Simulation summary

formula & space group & observed & theory & remark & electron effective mass m* [m₀] \\
\hline
manganese(II) carbodiimide (MnCN2) & P-6m2 & - & DFT-r2SCAN & - & 1.43 \\
LiNaO4Se & F-43m & - & DFT-PBEsol & - & 0.63 \\
Fr3STe & P-6 & - & DFT-r2SCAN & - & 0.27 \\
Pb4SSeTe2 & R3m & - & rMS-RPBEl & - & 0.72 \\
BaCaNbO6Sc & F-43m & - & AK13 & - & 0.77 \\
InSScSe3Zn & P1 & - & DFT-PBEsol & - & 0.71 \\
Cd2CuGaSe4 & I-4 & - & HSE12s & - & 0.12 \\
O3PtSi & C2/m & - & rSCAN & - & 1.17 \\
BrO6PtRb & P312 & - & DFT-r2SCAN & - & 1.96 \\
CdSeTe4Zn4 & R3m & - & DFT-PBEsol & - & 0.07 \\
CdHgZn3Se5 & Imm2 & - & DFT-PBEsol & - & 0.05 \\
BIn3P4 & P-4m2 & - & TM & doubtful: the gap is so narrow that the bands may be inverted & 0.27 \\
HfZr2O6 & P-31m & - & AM05+U & doubtful & 1.09 \\
Al6NP5 & P3m1 & - & DFT-HSE06 & - & 0.29 \\
Cu2InLaO4 & P-3m1 & - & LDA+U & - & 0.45 \\
GePRb & R3m & - & DFT-r2SCAN & - & 0.35 \\
Li3S2SbSe2 & Fmm2 & - & DFT-PBEsol & doubtful & 0.70 \\
Cs3TaSe2Po2 & Fmm2 & - & mTASK & - & 1.48 \\
Mg2PSb3Si2 & C2 & - & DFT-PBEsol & - & 0.26 \\
At2HSc & P63/mmc & - & r²SCAN+D3(BJ) & - & 0.90 \\
Ag2SSnTe3Zn & Cm & - & HISS & - & 0.12 \\
ClSbSr4Te2 & I4/mmm & - & GLLB-SC & doubtful & 0.41 \\
RbYSeTe & R3m & - & DFT-r2SCAN & - & 0.53 \\
Cs2I4Mg & I4/mmm & - & DFT-PBEsol & - & 0.43 \\
Al4AsB2P5 & P3m1 & - & DFT-r2SCAN & doubtful & 0.21 \\
CuAu-ordered CuInS2 & P-4m2 & CuInS2 (I-42d): electron mass 0.16 m_e & mTASK & - & 0.17 \\
O6Sc2Sr3 & I4/mmm & - & WC & - & 1.31 \\
Au3AlGa2O6 & C2/m & - & DFT-r2SCAN & - & 0.45 \\
Cs3KSe2 & P-4m2 & - & r²SCAN-L & - & 0.35 \\
Cd2HgSTe2 & Imm2 & - & TASK & - & 0.10 \\
In2Ni4PSbTi4 & I-4 & - & DFT-PBEsol & - & 0.51 \\
As2CsRbSr2 & P4mm & - & DFT-PBEsol & - & 0.22 \\